DFT results

| Formula | Symmetry | Case | experiment | Method | Remark | Result |
|---|---|---|---|---|---|---|
| Sr₂ZrPbO₆ | P4/mmm | - | - | PBE | - | effective mass of electrons 0.21 m0 |
| double perovskite Ba₂ZnMoO₆ | - | - | - | HSE06@PBE | - | computed band gap Eg 4.14 eV |
| tetragonal TaRu | - | +2% biaxial strain in the (110) plane | - | PBEsol | - | density of electronic states g(E) within roughly 0.2 eV on either side of the Fermi level 0.985 states/eV per atom; average electron speed at the Fermi level 5.039 10⁵ m/s; strain energy Es 10.67 meV atom⁻¹; average in-plane normal stress (+ tensile, − compressive) 5.561 GPa |
| LaYOsMg | F4̄3m | - | - | PBE | doubtful | lowest zone-center optical phonon frequency (negative if imaginary) 49.39 1/cm |
| Sr3Ir2O7 | C2/m | - | - | MACE-MPA-0 (machine-learned potential) | doubtful | ΔEf -1.90 eV atom⁻¹ |
| SnSSe | - | atomically thin sheet | - | HSE06 | - | computed min. direct gap 1.893 eV |
| PbMgI₄ | R3̄m | - | - | LDA | - | harmonic mean of the directional hole effective masses 0.915 m0 |
| TaNbO₅ | P2₁/m | - | - | PBEsol | - | harmonic mean of the directional hole effective masses 2.107 m0 |
| SnCSi₆ | R3m | - | - | PBE | - | bulk modulus K 92 GPa |
| ordered ZrS₀.₅Se₁.₅ | - | atomically thin sheet | - | LDA | - | electron affinity χ 5.41 eV |
| ordered Ga₀.₅Al₀.₅P | P4̄m2 | - | - | PBEsol | - | harmonic mean of the directional hole effective masses 0.272 m0 |
| ordered OsGe₀.₂₅Si₀.₇₅ | R3 | -3% biaxial strain in the (11-20) plane | - | HSE06@PBE | doubtful: the step to a band edge, which was taken from another method's bands, may not hold here | computed min. direct gap 0.666 eV |
| Cd4S3Se | P3m1 | - | - | PBEsol | without LO-TO splitting | top zone-centre optical mode 292 1/cm |
| SrSi₂ | I4/mmm | - | SrSi2 (P4332): volume = 23.04 Å³/atom (diffraction) | r2SCAN | - | cell volume per atom 29.2 A^3/atom |
| FeNi₃B₄ | Pm | - | - | PET-OMat-S (machine-learned potential) | - | ΔEf -0.27 eV atom⁻¹ |
| H₄NiO₂BrCl | Cm | - | - | MS2 | - | maximum spin magnetic moment on a single atom 1.645 μB |
| WTa₃Se₅Te₃ | P3m1 | - | - | rVV10 | - | computed band gap Eg 0.00 eV |
| AsNbO4 | Pna21 | +2.4% uniaxial strain along [001] | - | PBE | - | harmonic mean of the directional hole effective masses 4.393 m0 |
| Zn4GeSiO8 | I-4 | +2% uniaxial strain along [110], other dimensions held | - | PBE | - | strain energy Es 2.836 meV atom⁻¹; uniaxial stress (+ tensile, − compressive) 3.715 GPa |
| Mn₃Ir₃Sn₂ | P4mm | - | - | PET-OMat-S (machine-learned potential) | without LO-TO splitting | top zone-centre optical mode 234 1/cm |
| ordered Sn₀.₂Si₀.₈C | I4̄ | - | - | GFN1-xTB (tight binding) | doubtful | effective mass of electrons 0.44 m0 |
| magnetite (Fe₃O₄) | - | +1.2% uniaxial strain along [111] | unstrained Fe3O4 (Fd-3m): a = 8.399 Å (powder X-ray diffraction), density = 5.2 g/cm³ (293 K) | PBE | not the ground state | unit cell dimension a 8.532 Å; ρ_calc 4.954 g cm⁻³; mean distance to the closest neighbouring atom 1.979 Å; minimum first-shell distance around Fe 1.938 Å; d_max from Fe to its first coordination shell 2.082 Å; mean transverse strain ε_trans -0.353 % |
| LiAgF₂ | Pmn2₁ | - | - | HSE06@PBE | - | computed band gap Eg 2.94 eV |
| HfZrS₂Se₂ | P3m1 | - | - | PBE+rVV10L | - | computed band gap Eg 0.43 eV |
| ScMn₄Al₈ | I4/mmm | +1.5% uniaxial strain along [100], other dimensions held | - | PBE | - | density of electronic states g(E) within roughly 0.4 eV on either side of the Fermi level 0.679 states/eV per atom |
| Mg6CdZnO8 | P4/mmm | - | - | HSE06@PBE | - | computed min. direct gap 4.463 eV |
| SnZnSe₂ | R3m | - | - | LDA | - | computed min. direct gap 0.793 eV |
| HgTaO₃ | Pm3̄m | - | - | SCAN | - | cell volume per atom 12.8 A^3/atom |
| TiSiC₂ | P3m1 | P3m1 order with 12% unlike pairs | - | WC | doubtful: it includes the strain energy of another functional's geometry | relative energy taking the P3m1 atomic ordering with 25% unlike-species pairs as zero -29.46 meV atom⁻¹ |
| La₂YAl₃O₉ | Cmmm | +2.4% biaxial strain in the (001) plane | - | PBE | - | cell volume per atom 11.1 A^3/atom |
| Ba2LaAg3O7 | Pmmm | - | - | PBE | - | density of electronic states g(E) within roughly 0.4 eV on either side of the Fermi level 0.225 states/eV per atom |
| kappa-carbide Fe₃AlC | - | - | - | LDA (VWN) | - | density of electronic states g(E) within roughly 0.2 eV on either side of the Fermi level 1.165 states/eV per atom; spin polarisation in the vicinity of the Fermi level -44.08 %; maximum spin magnetic moment on a single atom 0.479 μB |